2H-SiC in P63mc, started as wurtzite by DFT-PBE => theoretical band gap 2.31 eV; vs measured: band gap 3.2 eV (2H)
GeBi3SbSe7 in P3m1 by rSCAN => theoretical band gap 0.37 eV
ordered Cd0.5Mg0.5S0.75Te0.25 in Pmmm by DFT (LDA) => theoretical band gap 0.00 eV
ordered PbS0.5Se0.5 in Pmmn, under 1.5 GPa by GLLB-SC => theoretical band gap 1.02 eV; vs measured: PbS0.5Se0.5 (alloy, Fm-3m) at ambient pressure: band gap 0.33 eV (300 K)
Ge3SeTe2 in C2/m, under 4 GPa by HSE03 => theoretical band gap 0.17 eV
SnZrPb2O6 in Cm, (001) in-plane biaxial strain of +2.4%, no out-of-plane cell relaxation by HSE06@PBE (remark: doubtful: the step to a band edge, which was taken from another method's bands, may not hold here) => theoretical band gap 3.59 eV
SnCuO2, two-dimensional (2D) nanosheet, uniaxially strained in-plane by -0.8%, normal to a shortest lattice vector by DFT-PBE => theoretical band gap 0.00 eV
ordered In0.5Ga0.25Al0.25As in Pmm2 by DFT-HSE06 => theoretical band gap 1.13 eV